Simulation summary

NdBiSbO4I (space group I4/mmm)
functional: MACE-MPA-0 (machine-learned potential)
atomic volume: 18.9 Å³/atom

AgAu2In (space group Cmc2_1)
functional: SevenNet-0 (machine-learned potential)
remark: doubtful: it relaxed to a cell whose proportions differ from the given one's by over 8%
atomic volume: 19.7 Å³/atom

AgGaTe2 (space group Amm2), -2.4% uniaxial strain along [010]
functional: GGA-PBEsol
atomic volume: 30.1 Å³/atom
expt.: unstrained AgGaTe2 (I-42d): volume 29.51 Å³/atom (diffraction)

La4Ag5Au (space group Amm2)
functional: GGA-PBEsol
atomic volume: 24.9 Å³/atom